| Compound | Symmetry | System | Functional | Average volume per atom [Å3/atom] | experimental value |
|---|---|---|---|---|---|
| Sr₃OI₃Br | P1̄ | - | r2SCAN+rVV10 | 34 | - |
| LiAgCrO₄ | R3̄ | NM calculation | r2SCAN+rVV10 | 14 | - |
| NdAgSb₂ | P4/nmm | - | r2SCAN+rVV10 | 25 | - |
| BaRhInSn2 | I4mm | - | r2SCAN | 27 | - |
| Na₂Ca₂NCl₃ | R3̄m | - | r2SCAN | 20 | - |
| Heusler Au₂CuAl | - | - | r2SCAN | 15 | - |
| KTbTl₄Pb₂ | P4/mmm | - | r2SCAN | 29 | - |
| RaPb2Bi2Sb2 | R-3m | - | r2SCAN+rVV10 | 37 | - |
| NaVMoO₆ | P2₁/m | - | r2SCAN | 13 | - |
| CaCo₂B₂ | I4/mmm | - | r2SCAN | 12 | - |
| Rb₂KPtGe₄ | Pmmn | - | r2SCAN+rVV10 | 31 | - |
| LuScS₂ | P3̄m1 | - | r2SCAN | 19 | - |
| Rh₂TlPb | Fm3̄m | - | r2SCAN | 18 | - |
| NaAgBr2 | P4/mmm | - | r2SCAN | 25 | - |
| Pb₇GeS₈ | P2₁3 | - | r2SCAN+rVV10 | 26 | - |
| SmMgCuAs₂ | P6₃mc | - | r2SCAN | 22 | - |
| Sr₃UO₆ | R3 | - | r2SCAN | 17 | Sr3UO6 (P21/c): volume = 16.09 Å³/atom (diffraction) |
| LaPdP | P6₃/mmc | - | r2SCAN | 21 | - |
| MgPdGeO₄ | Imma | - | r2SCAN | 11 | - |
| Y₃InSb₄O₁₆ | P2 | - | HSE06 | 13 | - |
| CaPb2F6 | P-62m | - | r2SCAN | 14 | - |
| Tl₂W₂O₇ | Amm2 | - | r2SCAN+rVV10 | 15 | - |
| PbPdF₆ | R3̄ | - | r2SCAN+rVV10 | 15 | - |
| Ba2Po5Te | P4/mmm | - | r2SCAN | 42 | - |